DFT results

- Zr<sub>5</sub>TiCo<sub>6</sub> (C2/m): DFT-r2SCAN mean atomic volume 15.8 Å^3/atom
- In6GaSn (P-1): DFT-r2SCAN mean atomic volume 25.9 Å^3/atom
- CuTa<sub>2</sub>O<sub>6</sub> (Pmmm): r²SCAN+U mean atomic volume 11.8 Å^3/atom
- Cu<sub>2</sub>AlBr<sub>6</sub> (Ibam): r²SCAN+rVV10 mean atomic volume 28.8 Å^3/atom
- Rb<sub>5</sub>O<sub>2</sub>Br (Cmcm): r²SCAN+rVV10 mean atomic volume 31.1 Å^3/atom
- Ca2MgCu (Cmcm): DFT-r2SCAN mean atomic volume 27.0 Å^3/atom
- C<sub>6</sub>H<sub>12</sub>O<sub>2</sub>N<sub>2</sub> (P-1): r²SCAN+rVV10 mean atomic volume 7.5 Å^3/atom [experiment: volume = 8.27 Å³/atom (273 K, diffraction)]
- Li<sub>6</sub>BiP (R-3m): DFT-r2SCAN mean atomic volume 16.0 Å^3/atom
- Zr4C2PS (P-6m2): DFT-r2SCAN mean atomic volume 15.7 Å^3/atom
- Ba<sub>3</sub>LaAu<sub>2</sub>Ga<sub>6</sub> (P6/mmm): DFT-r2SCAN mean atomic volume 27.5 Å^3/atom
- Dy1 Pa1 Po4 (Imm2): r²SCAN+rVV10 mean atomic volume 32.8 Å^3/atom
- HfTi<sub>4</sub>Se<sub>8</sub> (R-3m): DFT-r2SCAN mean atomic volume 21.8 Å^3/atom
- SrLa<sub>5</sub>In<sub>3</sub> (P-62m): DFT-r2SCAN mean atomic volume 33.7 Å^3/atom
- Na<sub>3</sub>Pm<sub>2</sub>AcS<sub>6</sub> (C2/m): r²SCAN+rVV10 mean atomic volume 24.8 Å^3/atom
- Ca6As3P (P21/c): r²SCAN+rVV10 mean atomic volume 28.7 Å^3/atom
- Gd5In3 (I4/mcm): DFT-r2SCAN mean atomic volume 29.2 Å^3/atom